First-principles data

LDA predicts that SrTa2O6 [P-31m] has a theoretical Eg of 4.34 eV. When SrTa2O6 (Pnma) is measured, the band gap is 4.4 eV (powder, diffuse-reflection absorption spectroscopy).
GGA-PBEsol gives Zr2Rh2Au [P4/mbm] (remark: without LO-TO splitting) a highest phonon wavenumber at q = 0 (without LO–TO splitting) of 236 cm⁻¹.